formula, space group, case, experimental value, functional, remark, result
Ti2PdZn, P4/mmm, -, -, MACE-MPA-0 (machine-learned potential), -, lowest optical phonon at the zone centre (negative if imaginary) 111.7 cm⁻¹
BaSrV2O6, P4/mmm, -, -, DFT-PBEsol, -, energy of formation -2.84 eV/atom
bcc ruthenium metal, -, -, Ru (P63/mmc): volume = 13.57 Å³/atom (diffraction), revPBE, -, volume 14.4 Å³/atom
ordered Hf0.5Ti0.5O2, Pmn2_1, +1.5% biaxial strain in the (001) plane, "Hf0.5Ti0.5O2 (orthorhombic, Pbcn): optical gap = 3.42 eV (film, annealed, indirect allowed transition, XPS Hf:Ti 0.38:0.62, optical absorption)", DFT-PBEsol, -, computed band gap 3.35 eV
ordered In0.75Ga0.25N, Pm, -, -, DFT-PBE, -, lattice constant a 5.662 Å; lattice constant b 3.485 Å; lattice constant c 6.069 Å; density 6.520 g/cm³; mean distance to the nearest neighbour 2.077 Å; β of the conventional cell 90.07 °
Ge3N4, I-43d, -, -, MACE-MPA-0 (machine-learned potential), -, volume 11.8 Å³/atom
alpha-tin(II) sulfide, Pnma, -, "bulk modulus = 38.68 GPa (polycrystal, 97% dense, ultrasonic speeds)", r2SCAN+rVV10, -, bulk modulus 33 GPa
L11 NiCu, R-3m, -, -, SevenNet-l3i5 (machine-learned potential), -, energy of formation 0.01 eV/atom
ZrIr3B2, P6/mmm, -, -, DFT-PBE, -, energy of formation -0.58 eV/atom
MgAg2, Immm, -1.5% uniaxial strain along [001], -, DFT (r2SCAN), -, "density of states within about 0.2 eV of the Fermi level 0.283 states/eV per atom; mean Fermi velocity 13.03 10⁵ m/s; energy relative to the unstrained cell 0.563 meV/atom; uniaxial stress, positive in tension -0.820 GPa"
Hf2TiS6, C2/m, -2% biaxial strain in the (001) plane, -, LAK, -, computed smallest direct gap 0.956 eV
Zn2SeTe, R3m, -, -, Stillinger-Weber (force field), -, lowest optical phonon at the zone centre (negative if imaginary) 76.19 cm⁻¹
ordered In0.5Ga0.5Te, P6_3mc, -, -, PBE+D3(BJ), -, energy of formation -0.28 eV/atom
Pt5B, I4/mmm, -, -, PET-OMat-S (machine-learned potential), -, elastic constant C11 199.1 GPa; elastic constant C12 246.9 GPa; elastic constant C13 218.9 GPa; elastic constant C33 281.3 GPa; elastic constant C44 25.35 GPa
In2FBr, P4/mmm, -, -, DFT-PBEsol, -, volume 28.9 Å³/atom
Ba2ZrSnO6, Fm-3m, +2.4% shear strain between [001] and [110], -, DFT-PBEsol, doubtful, hole mass (harmonic mean over directions) 1.180 m_e